Simulation summary

alpha-GeTe in R3m by DFT (LDA) -> volume 26.0 Å³/atom; vs expt.: GeTe (Fm-3m): volume 27.16 Å³/atom (diffraction)
ordered AlP$_{0.5}$Sb$_{0.5}$(11$\bar{2}$0) slab in R3m, 8.2-Å-thick slab by hybrid DFT (HSE06) -> ionization energy 5.54 eV
VWCN in R3m, $\mathrm{O_{N}}$ center, doped with 25% oxygen by DFT (PBEsol) -> density of states within about 0.4 eV of the Fermi level 0.518 states/eV per atom
CdO (cadmium oxide) in Fm$\bar{3}$m by PET-OMat-S (machine-learned potential) -> volume 13.7 Å³/atom; vs expt.: volume 12.94 Å³/atom (diffraction)